DFT results

[r2SCAN] rhombohedral MnAlAsSe [#160]: mean atomic volume = 24 Å^3/atom
[HSE06 with spin-orbit coupling] orthorhombic Cs2NaCdBiTe [#26]: E_g^dir − E_g (HSE06+SOC) = 0.01 eV
[r2SCAN+rVV10] cubic Cu3In [#221]: formation energy per atom = 0.0 eV atom⁻¹
[HSE06] triclinic AgMoOF5 [#2]: calculated smallest direct gap = 2.83 eV
[r2SCAN+rVV10] trigonal In4C6Te5 [#143]: magnetic moment = 0.0 μB/atom
[r2SCAN] tetragonal LiAg3In4Te8 [#81]: density = 5.54 g/cc, signed distance to the hull of all other phases (positive above) = 0 meV atom⁻¹, cohesion energy = 2.85 eV atom⁻¹
[r2SCAN] trigonal Sc2NbC2N [#164]: density = 5.24 g/cc, signed distance to the hull of all other phases (positive above) = 14 meV atom⁻¹, cohesion energy = 6.95 eV atom⁻¹, DOS(E_F) = 0.12 per eV per atom
[r2SCAN] monoclinic ordered CdSe1.5S0.5 [#4]: magnetic moment = 0.0 μB/atom
[r2SCAN+rVV10] orthorhombic GeSbS [#17]: shear modulus μ = 17 GPa, tensile modulus = 42 GPa
[r2SCAN+rVV10] trigonal TlIn5P6 [#157]: magnetic moment = 0.0 μB/atom
[r2SCAN] rhombohedral NaIrO2 (10-14) surface [#166]: E_surf = 1.2 J m⁻²
[perturbation theory (r2SCAN)] hexagonal ZnWN2 [#194]: electronic dielectric constant supplied to AMSET = 11.9
[r2SCAN] monoclinic Li5MgAg5Sb4 [#6]: density = 6.09 g/cc, cohesion energy = 2.64 eV atom⁻¹, DOS(E_F) = 0.015 per eV per atom
[r2SCAN+U with independent particles and r2SCAN+U's gap] monoclinic SrLaNbVO6 [#7]: spread in the absorption edge across light polarizations = 0.04 eV, IPA optical dielectric constant = 7.52, optical absorption coefficient α at 589 nm = 11.91 per μm, theoretical maximum solar cell efficiency for a film 30 nm thick = 12.0 %
[r2SCAN+rVV10] orthorhombic ordered In0.5Ga0.5S (101) surface [#62]: E_surf = 0.6 J m⁻²
[r2SCAN+rVV10] orthorhombic Pd2S3 (001) surface [#59]: ionization energy = 5.1 eV
[r2SCAN+rVV10] cubic CuGa2 [#225]: formation energy per atom = -0.1 eV atom⁻¹
[vdW-DF3-opt2] LiNdTe5Se [Pmmn]: mean atomic volume = 29 Å^3/atom
[r2SCAN+U] cubic LiCrO2 [#227]: magnetic moment = 0.0 μB/atom
[HSE06] trigonal Mg2GaSbTe2 [#156]: calculated smallest direct gap = 1.18 eV
[r2SCAN+rVV10] orthorhombic Rb2Ba2SbP [#35]: bulk modulus B_0 = 16 GPa
[Boltzmann equation in PET-MAD, on a structure that the potential relaxed and DFT didn't] rhombohedral BaFe3PtSb12 [#148], temperature: 300, grain: 50: mean phonon thermal conductivity κ_ph at 300 K and 50 nm grain size from the Boltzmann transport equation with a machine-learned interatomic potential = 2.65 W/mK
[r2SCAN] TiVTc2 [Fm-3m]: mean atomic volume = 14 Å^3/atom
[r2SCAN] tetragonal Ba2SiAs4 [#122], temperature: 300: highest principal lattice thermal conductivity (LTC) at 300 K from an r2SCAN phonon BTE calculation = 1.27 W/mK, isotropic average of the lattice thermal conductivity tensor at 300 K without isotopic disorder (phonon Boltzmann equation, r2SCAN meta-GGA) = 1.22 W/mK, four-phonon scattering rate of heat-carrying phonons normalized to their total rate at 300 K (Boltzmann equation, r2SCAN functional) = 7.0 %, κ-weighted median phonon MFP (r2SCAN, BTE, 300 K) = 24.0 nm, κ_lat along the a axis at 300 K from the phonon Boltzmann equation in r2SCAN = 1.27 W/mK, κ_ph(300 K) parallel to b from the Peierls–Boltzmann equation at the r²SCAN level = 1.27 W/mK
[r2SCAN] orthorhombic SnTe [#62]: mean atomic volume = 34 Å^3/atom; vs observed: SnTe (Fm-3m): volume 31.45 Å³/atom (diffraction)
[HSE06] tetragonal ZnGa2GeP4 [#121]: minimum vertical separation between the two lowest conduction bands near the CBM (HSE06, up to 5 eV) = 0.15 eV
[HSE06] monoclinic CsGaTe2 [#15]: calculated smallest direct gap = 2.28 eV
[r2SCAN+rVV10] CsAgCuVTe4 [Pna21]: mean atomic volume = 32 Å^3/atom
[r2SCAN+rVV10] monoclinic CuAsTe [#15]: density = 6.52 g/cc, signed distance to the hull of all other phases (positive above) = 39 meV atom⁻¹, cohesion energy = 3.23 eV atom⁻¹
[r2SCAN] orthorhombic TaNiGa [#62]: bulk modulus B_0 = 205 GPa
[r2SCAN+rVV10] tetragonal MnAlSi [#107], temperature: 300, grain: 20: lattice thermal conductivity κ_L in the c direction at 300 K from the phonon BTE with the r2SCAN functional = 33.25 W/mK
[r2SCAN] tetragonal Mn3Ni2Zn [#123]: shear modulus μ = 73 GPa, tensile modulus = 185 GPa